First-principles data

Calculations on ordered K0.5Na0.5CuSe (P-3m1, #164) ((0001) plane strained biaxially by -1%) with PET-OMAD-S+D3(BJ) (machine-learned potential) yield a volume of 20 Å^3/atom. Calculations on potassium hexachloroplumbate(IV) (P-3m1, #164) with PBEsol yield a volume of 29 Å^3/atom. With LDA, we obtain for HfSSe (P3m1, #156) (external pressure of 8 GPa) a volume of 19 Å^3/atom. With HSE06, we obtain for PtV8 (I4/mmm, #139) a volume of 13 Å^3/atom. Calculations on PdNb5 (Cmmm, #65) ((010) plane strained biaxially by +1%) with optPBE-vdW yield a volume of 18 Å^3/atom. Calculations on HgLiAgSiS4 (I-4, #82) with PBEsol yield a volume of 21 Å^3/atom. With OFR2, we obtain for BaPdZn2 (R-3m) (+3.6% biaxial strain in the (0001) plane) a volume of 25 Å^3/atom. With PET-MAD-S 1.6+D3(BJ) (machine-learned potential), we obtain for WSTe (R3m, #160) a volume of 21 Å^3/atom. Calculations on Ni2PtAg3Bi6 (R-3) with HSEsol yield a volume of 22 Å^3/atom. With r2SCAN, we obtain for Ag2CaS2 (P-3m1, #164) a volume of 21 Å^3/atom. With LDA, we obtain for AlCoTi (I4mm, #107) (-1.5% strain applied along the [001] axis) a volume of 13 Å^3/atom. Calculations on ZnSrCs2Br6 (Fm-3m, #225) with HSE06 yield a volume of 36 Å^3/atom. Calculations on ordered Ga0.75Al0.25P0.5As0.5 (Pmm2, #25) with r2SCAN yield a volume of 22 Å^3/atom. With HSE06, we obtain for Ti6GaSn2 (P-62m) a volume of 18 Å^3/atom. With r²SCAN-L, we obtain for ordered ZnSiPSb0.5As0.5 (C2, #5) a volume of 22 Å^3/atom. Calculations on Cu3Cs3As2 (R-3m, #166) with PBEsol+D3 yield a volume of 28 Å^3/atom. With r²SCAN-L, we obtain for In4CdP4Se (R3m, #160) a volume of 27 Å^3/atom. With PBEsol, we obtain for Cd2Sn2As2BiSb (C2, #5) (external pressure of 2 GPa) a volume of 30 Å^3/atom. With SCAN, we obtain for VGeAs (I4mm, #107) a volume of 14 Å^3/atom. With GFN1-xTB (tight binding), we obtain for SnSi2Ge3 (Cm, #8) a volume of 25 Å^3/atom. With HSE06, we obtain for Ga3NAs2 (Imm2, #44) a volume of 18 Å^3/atom. Calculations on calcium sulphide (P63/mmc, #194) with PBEsol yield a volume of 23 Å^3/atom. In experiments on CaS (Fm-3m), the volume is 23.03 Å³/atom (diffraction). Calculations on BaSWO6 (P3) with HSE06 yield a volume of 16 Å^3/atom. Calculations on AgCu3 (I4/mmm, #139) with r2SCAN yield a volume of 13 Å^3/atom.